RuCo2NiSi8 (P2/m), -2.4% biaxial strain in the (100) plane; DFT-PBE; distance from Co to its farthest first-shell neighbor: 2.326 Å; ε<sub>zz</sub> (z normal to the (100) plane): 3.116 %
NaMn2InTe4 (I-42m); PBE+U; maximum site-projected spin moment: 4.547 Bohr magnetons
Ag3Ni (Pm-3m); SevenNet-0 (machine-learned potential); isotropic shear modulus μ (Hill approximation): 22.53 GPa; VRH Young's modulus: 62.41 GPa; elastic tensor component C<sub>11</sub>: 109.5 GPa; elastic tensor component C<sub>12</sub>: 80.62 GPa; elastic tensor component C<sub>44</sub>: 30.33 GPa; Poisson's ratio from the Hill-averaged bulk and shear moduli: 0.385
W4Se7Te (P3m1); PBE+D3(BJ); volume: 20.4 Å3/atom
P2 Zn3 (Pn-3m), pressure: 4 GPa; DFT-PBE; cell parameter a: 5.611 Å; ρ: 4.852 g cm⁻³; mean NN distance: 2.430 Å; shortest P–neighbor distance in the first coordination shell: 2.430 Å; distance from P to its farthest first-shell neighbor: 2.430 Å; (V − V<sub>0</sub>)/V<sub>0</sub>: -4.854 % [measured: P2 Zn3 (P42/nmc) at ambient pressure: density 4.55 g/cm³ (288 to 298 K)]
C1 Hf1 N1 Ti1 (R3m); DFT-PBE (remark: doubtful: it includes the strain energy of another functional's geometry); heat of formation: -1.31 eV/atom
B1 Fe1 Mn1 (Fmmm); DFT (LDA) (remark: doubtful: it includes the strain energy of another functional's geometry); heat of formation: -0.38 eV/atom
NbSI2, sheet; DFT (LDA); calculated minimum direct band gap: 0.422 eV
CrN (I4/mmm), -1% biaxial strain in the (001) plane; DFT (LDA) (remark: doubtful); density of states within about 0.4 eV of the Fermi energy: 0.737 states/eV per atom
Ge1 Si1 Sn1 (Pmm2), uniaxial strain ∥ [001]: +0.75%; GFN1-xTB (tight binding); volume: 26.0 Å3/atom
Ga2Al3P5 (I-4m2), at 6 GPa; DFT-PBE; hole eff. mass (directional harmonic avg.): 0.311 m_e
Mo1 S2 Se2 W1, two-dimensional crystal, in-plane strain: +1.6%, biaxial; GFN1-xTB (tight binding); lowest optical-branch frequency at the BZ center (negative for an imaginary mode): 56.57 1/cm
cubic VN; PW91; volume: 8.8 Å3/atom [measured: volume 8.77 Å³/atom (diffraction)]
beta-Si3N4 (P63/m); DFT-PBEsol; electron effective mass m*: 0.50 m_e [measured: Si3N4 (amorphous): electron mass 0.5 m_e (film, approximate value)]
Co1 Ni2 Pt1 Si4 (Pm); DFT-PBE; density of states within about 0.2 eV of the Fermi energy: 0.287 states/eV per atom
As3 Ga2 In1 (Imm2), +4.5% [001] uniaxial strain, lateral dimensions fixed; GFN1-xTB (tight binding) (remark: without LO-TO splitting); highest Γ-point phonon frequency: 231 1/cm